First-principles data

formula & space group & system & method & remark & result & expt. \\
\hline
B20 rhodium monogermanide & - & - & r²SCAN & - & density 9.85 g/cm3; energy above the convex hull of competing phases 67 meV per atom; E_coh per atom 5.14 eV per atom; density of states at the Fermi level 0.15 per eV per atom & RhGe (Pnma): density = 9.7 g/cm³ (experimental, not X-ray) \\
Bi7CuV8O32 & P1 & - & r²SCAN & - & E_form -2.02 eV per atom & - \\
LaSc3Te6 & P21/m & (30-1) surface & HSE06, as a correction to r²SCAN+rVV10 & - & E_vac − E_VBM (HSE06) 5.37 eV; E_vac − E_CBM (HSE06, most stable face) 4.89 eV & - \\
Gd2Co2Hg & Cmmm & - & r²SCAN & - & average volume per atom 21.0 Å³ per atom & - \\
MgCdO2 & R-3m & - & the study of doping limits (r²SCAN+rVV10, against HSE06's band edges) & - & n-type Fermi-level limit below EC -0.359 eV; Fermi-level limit for hole doping, measured upward from the top of the valence band 0.49 eV & - \\
monoclinic Ni3PtSb8 & P2/m, monoclinic & - & r²SCAN & - & E_form -0.27 eV per atom & - \\
cubic Zr4Os2N & Fd-3m, cubic & (111) slab & r²SCAN & - & E_surf 2.28 J/m² & - \\
orthorhombic BaMg40Zn7N32 & Imm2, orthorhombic & (110) slab & r²SCAN & may be polar & E_surf 1.41 J/m² & - \\
tetragonal Li2ZnSiTe4 & I-42m, tetragonal & - & r²SCAN+rVV10 & with most of the surface rearranged & elongation of the Wulff shape 1.09; ECS flatness 1; percentage of total facet area from the dominant form in the equilibrium morphology 55 %; Wulff-shape surface energy Σγ_hkl A_hkl/ΣA_hkl 0.43 J/m²; formation energy at a particle size of 5 nm -0.488 eV per atom; equilibrium crystal shape (ECS) sphericity Ψ 0.95 & - \\
rhombohedral ScIn3Se6 & R3, rhombohedral & - & r²SCAN & - & magnetization M 0.00 μB/atom & - \\
tetragonal Fe3Ni8 & P4/mmm, tetragonal & - & r²SCAN & - & average volume per atom 10.9 Å³ per atom & - \\
trigonal Fe5Si & P-3m1, trigonal & (11-20) slab & r²SCAN & - & electron work function 4.76 eV & - \\
orthorhombic Dy3SnSe2 & Immm, orthorhombic & - & r²SCAN+rVV10 & - & average volume per atom 25.5 Å³ per atom & - \\
BaNbS3 & P63/mmc & - & HSE06 & - & calculated band gap Eg 0.00 eV & - \\
ZrW2O8 & P-3m1 & (0001) surface & r²SCAN+rVV10 & - & VBM depth below vacuum 9.32 eV & - \\
monoclinic lead(II) oxalate & C2/c, monoclinic & - & r²SCAN+rVV10 & - & magnetization M 0.00 μB/atom & - \\
HfTa3N6 & P21/m & (30-1) surface & RPBE & - & Ead of H using RPBE -0.574 eV & - \\
tetragonal Sr2OTe & P4/nmm, tetragonal & - & r²SCAN+rVV10 & - & E_form -2.54 eV per atom & - \\
hexagonal Hf3Ti2Ge3 & P63/mcm, hexagonal & (10-10) slab, slab: large & r²SCAN & - & r2SCAN-calculated fluorine adsorption energy ΔE_F -2.611 eV & - \\
monoclinic La2Ni5B4 & C2/m, monoclinic & (001) slab, ISPIN = 1 & r²SCAN & - & E_surf 1.32 J/m² & - \\
tetragonal Zr4CoCu & I422, tetragonal & - & r²SCAN & - & bulk modulus K 108 GPa & - \\
Mg8HgCd15Se16S8 & P1 & - & HSEsol & - & calculated band gap Eg 2.27 eV & - \\
tetragonal Sc5GeTe4 & I4/m, tetragonal & (310) slab & PBEsol & - & electron work function 3.63 eV & - \\
tetragonal NaSrMo2O6 & P4/mmm, tetragonal & (100) slab & r²SCAN+rVV10 & - & E_surf 1.70 J/m² & - \\
CsGaSe2-mC16 & C2/c, monoclinic & - & r²SCAN+rVV10 & - & magnetization M 0.00 μB/atom & - \\
ZrIn3 & I4/mmm & - & r²SCAN+rVV10 & - & E_form -0.36 eV per atom & - \\
tetragonal Ba2NbO4 & I4/mmm, tetragonal & ISPIN = 1 & r²SCAN & - & average volume per atom 16.1 Å³ per atom & - \\
orthorhombic Fe3Co5 & Cmmm, orthorhombic & compare: elements & RPBE & - & V_RPBE 11.74 Å³ per atom; ΔEf (RPBE) -0.046 eV per atom; highest RPBE on-site magnetic moment 2.84 μB & - \\
cubic nickel & Fm-3m, cubic & - & r²SCAN, from the Fermi surface & - & direction-averaged plasma frequency 7.81 eV & plasma energy = 4.88 eV (Drude fit by eye to infrared optical constants) \\
monoclinic K3Bi2I6Br3 & P21/c, monoclinic & (100) slab & r²SCAN+rVV10 & - & E_surf 0.19 J/m² & - \\
Tl2GeSe3 & P-1 & - & r²SCAN & - & ε∞ (r2SCAN) 7.75 & - \\
triclinic SrTm7Ta8C16 & P-1, triclinic & - & r²SCAN & - & average volume per atom 12.9 Å³ per atom & - \\